Simulation summary

Task: estimate the PBE result for orthorhombic GdBS₃ (Pna2₁).
Answer: calculated Eg (direct) 1.32 eV

Task: estimate the r²SCAN result for rhombohedral Ce₈Re₁₃B₁₂ (R3̄m).
Answer: D_calc 12.90 g/cc, energy above the convex hull of competing phases -27 meV/atom, atomisation energy per atom 6.61 eV/atom and N(EF) 0.86 per eV per atom

Task: estimate the PBEsol result for rhombohedral Rb₂DyCuSe₃ (R3̄m).
Answer: cell volume per atom 27.7 Å3/atom

Task: estimate the r²SCAN result for orthorhombic Li₂ThO₃ (Cmmm).
Answer: D_calc 5.98 g/cc, energy above the convex hull of competing phases 127 meV/atom and atomisation energy per atom 5.90 eV/atom

Task: estimate the HSE06 result for monoclinic CoFe₃O₆ (Cm).
Answer: calculated Eg (direct) 3.16 eV, D_calc 5.10 g/cc and energy above the convex hull of competing phases 83 meV/atom

Q: What does HSE06 give for monoclinic MnF₃ (C2/c)?
A: The cell volume per atom is 13.6 Å3/atom.
Experiment gives it a volume of 12.55 Å³/atom (diffraction).

Q: What does PBE give for hexagonal CaZr₂Zn₆ (P6/mmm)?
A: The cell volume per atom is 18.9 Å3/atom.

Q: What does PBE0 give for orthorhombic Y₃BO₆ (Cmc2₁)?
A: The ΔEf is -3.43 eV/atom.

Task: estimate the r2SCAN+U+rVV10 result for orthorhombic LiTiCl₃ (Fddd).
Answer: net magnetic moment μ 0.00 Bohr magnetons per atom

Task: estimate the PBE result for monoclinic Cs₂SiTe₃ (C2/m).
Answer: net magnetic moment μ 0.00 Bohr magnetons per atom

Task: estimate the r2SCAN+D4 result for orthorhombic Lu₂BiS₃Cl₃ (Pmmn).
Answer: D_calc 5.29 g/cc and energy above the convex hull of competing phases 51 meV/atom

Q: What does r²SCAN give for NaCl-type NpO?
A: The ΔEf is -2.75 eV/atom.

Task: estimate the r²SCAN result for tetragonal Mg₂Pd₃AgCd₂ (P4/mmm).
Answer: calculated bandgap energy 0.00 eV

Task: estimate the r2SCAN+rVV10 result for tetragonal RbTi₂OTe₂ (P4/mmm) (nonmagnetic calculation).
Answer: D_calc 5.29 g/cc, atomisation energy per atom 4.77 eV/atom and N(EF) 0.273 per eV per atom

Q: What does PBE give for rhombohedral RbYO₂ (R3̄m)?
A: The ΔEf is -2.69 eV/atom.

Task: estimate the r²SCAN result for La2MgTiO6 (P21/c).
Answer: cell volume per atom 12.2 Å3/atom
Experimentally, it has a volume of 12.10 Å³/atom (diffraction).

Q: What does r2SCAN+rVV10 give for hexagonal CaMnVTe₃ (P6̄m2)?
A: The net magnetic moment μ is 0.00 Bohr magnetons per atom.

Q: What does r²SCAN give for orthorhombic VAlB₃ (Cmcm)?
A: The bulk elastic modulus is 237 GPa.

Task: estimate the r2SCANh result for HfNH (F-43m).
Answer: net magnetic moment μ 0.00 Bohr magnetons per atom

Task: estimate the r2SCAN+rVV10 result for BaInSe2Cl (Pmc21).
Answer: ΔEf -1.75 eV/atom

Q: What does r²SCAN give for orthorhombic Y₂Pt₃Si₂ (Pbam)?
A: The net magnetic moment μ is 0.00 Bohr magnetons per atom.

Q: What does r²SCAN give for cubic perovskite CsCaBr₃?
A: The ΔEf is -2.25 eV/atom.

Q: What does r2SCAN+U+rVV10 give for Cs2RbMn2F9 (C2)?
A: The D_calc is 4.37 g/cc.

Q: What does r2SCAN+rVV10 give for trigonal MgSn₂F₆ (P3m1)?
A: The D_calc is 4.73 g/cc, the energy above the convex hull of competing phases is 31 meV/atom and the atomisation energy per atom is 4.45 eV/atom.